First-principles data

HSEsol predicts that MoRu2Zn (space group #225) (remark: without LO-TO splitting) has a highest zone-center phonon of 255 cm-1.

LDA gives HfCrPt6 (space group #123) a magnetic moment of 0.4 μB/atom.

r2SCAN gives Pd2PtCo5 (space group Cmmm) a density of 11.47 g/cm³, a mean distance to the nearest neighbour of 2.583 Å, a lattice constant a of 7.367 Å, a lattice constant b of 7.451 Å, a lattice constant c of 3.708 Å and a mean distance from the Co site to its 12 nearest neighbours of 2.616 Å.

PBEsol predicts that Sc4CoCu3 (space group P4/mmm) (-3.6% biaxial strain in the (001) plane) has a volume of 16 Å³/atom.

r2SCAN predicts that YCoZn4 (space group #216) (under 2.5 GPa pressure) has an electron effective mass of 0.75 m_e.

PET-OMAD-S (machine-learned potential) gives VNiSi (space group #62) a volume of 12 Å³/atom.

OFR2 predicts that AuPbBi (space group #156) (using the AuSnBi cell parameters) has a density of states within about 0.2 eV of the Fermi level of 0.471 states/eV per atom and a mean Fermi velocity of 10.95 10⁵ m/s.

HSE06 gives ordered PbSi0.6Ge0.4 (space group #8) a density of states within about 0.2 eV of the Fermi level of 0.225 states/eV per atom.

GW (G0W0@r2SCAN) predicts that HRhS2 (space group #31) has a calculated band gap of 1.1 eV.

PBEsol predicts that Na2FeC5N6H4O3 (space group #58) has a lattice constant a of 6.030 Å, a lattice constant b of 12.17 Å, a lattice constant c of 15.49 Å, a density of 1.742 g/cm³, a mean distance to the nearest neighbour of 1.257 Å and a shortest distance from Na to its first shell of neighbours of 2.456 Å. Experiment gives it a = 6.22 Å (X-ray rotation photographs, on the paper's own axes) and a density of 1.72 g/cm³ (directly measured density).

PBEsol gives PtTi (space group #166) a volume of 15 Å³/atom. When PtTi (Pm-3m) is measured, the volume is 16.26 Å³/atom (diffraction).

evGW0@r2SCAN predicts that cyclododecasulfur (sulfur) (biaxially strained by +3% in the (001) plane) has a calculated smallest direct gap of 4.226 eV.